First-principles data

According to DFT-PBEsol, monoclinic LaO2 in C2/m (remark: without LO-TO splitting) has a highest Γ-point phonon frequency of 864 1/cm.
At the DFT-r2SCAN level, orthorhombic GeV3C3Sn in Amm2 (remark: without LO-TO splitting) shows a highest Γ-point phonon frequency of 663 1/cm.
In the lab, unstrained BaTiO3 (tetragonal perovskite, P4mm) shows a highest zone-centre phonon of 520 cm⁻¹ (powder, 300 K, Raman spectroscopy). At the DFT-r2SCAN level, tetragonal BTO in P4mm (-2.4% biaxial (110) strain at constant perpendicular cell length) (remark: without LO-TO splitting) shows a highest Γ-point phonon frequency of 527 1/cm.
According to DFT-PBEsol, monoclinic RuGe2 in C2/m (uniaxial strain ∥ [100]: +1%) (remark: without LO-TO splitting) has a highest Γ-point phonon frequency of 328 1/cm.
At the r2SCAN+D3(BJ) level, rhombohedral scandium(III) sulfide (Sc2S3) in R-3 (remark: without LO-TO splitting) shows a highest Γ-point phonon frequency of 361 1/cm.
According to EAM (force field), Ta4Au in I4/m (+2% biaxial strain in the (110) plane) (remark: without LO-TO splitting) has a highest Γ-point phonon frequency of 145 1/cm.
According to MACE-MPA-0 (machine-learned potential), Ni4SiGe in Imma (remark: without LO-TO splitting) has a highest Γ-point phonon frequency of 399 1/cm.
According to DFT-PBEsol, RaCu2Cl6 in Immm (on the lattice of RaAg2Cl6) (remark: without LO-TO splitting) has a highest Γ-point phonon frequency of 354 1/cm.
According to DFT-r2SCAN, orthorhombic LiGaSeS in I212121 (remark: without LO-TO splitting) has a highest Γ-point phonon frequency of 361 1/cm.
According to DFT-r2SCAN, triclinic Li2CdGeSe2S2 in P1 (remark: without LO-TO splitting) has a highest Γ-point phonon frequency of 385 1/cm.
According to DFT-PBEsol, NaBaLaCl6 in P3 (remark: without LO-TO splitting) has a highest Γ-point phonon frequency of 227 1/cm.
According to DFT-PBEsol, EuAgBi in P63mc (remark: without LO-TO splitting) has a highest Γ-point phonon frequency of 130 1/cm.